At the r2SCAN meta-GGA level, Rb2NaZrOF5 in I4mm shows a static relative permittivity of 8.0.

At the DFT (PBEsol) level, ordered Mg$_{0.5}$Cd$_{0.25}$Zn$_{0.25}$Te in Amm2, #38 shows a static relative permittivity of 9.7.

At the r2SCAN meta-GGA level, Cs3KAu2AsP in Pm (remark: doubtful) shows a static relative permittivity of 13.3.

According to r2SCAN meta-GGA, CaIn$_2$PbI$_3$Br$_3$ in P1, #1 has a static relative permittivity of 17.8.

According to DFT (PBEsol), Rb2PdTeSe in Imm2 has a static relative permittivity of 10.8.

At the r2SCAN meta-GGA level, ZnAl$_2$GeN$_4$ in Pm, #6 shows a static relative permittivity of 9.1.

When unstrained GeO2 (P42/mnm) is measured, the static permittivity is 14.5 (single crystal, in the basal plane, infrared reflectance). According to DFT (PBEsol), rutile germanium dioxide (-2.25% (110) biaxial strain) has a static relative permittivity of 13.5.

According to r2SCAN meta-GGA, ScPOTeSe2 in P1 (on the lattice of AlPOTeSe2) (remark: doubtful) has a static relative permittivity of 10.1.

At the r²SCAN+D3(BJ)-ATM level, RbKInF$_5$ in Pmmm, #47 shows a static relative permittivity of 11.5.

According to r2SCAN meta-GGA, ordered Cd$_{0.25}$Zn$_{0.75}$WO$_4$ in P2, #3 (-1% (100) biaxial strain) has a static relative permittivity of 17.0.

At the DFT (PBEsol) level, Ag3NbS2TeSe in Cm shows a static relative permittivity of 6.6.

According to r2SCAN meta-GGA, GaAlInB$_2$N$_5$ in Cm, #8 (-2.4% (001) biaxial strain) has a static relative permittivity of 12.7.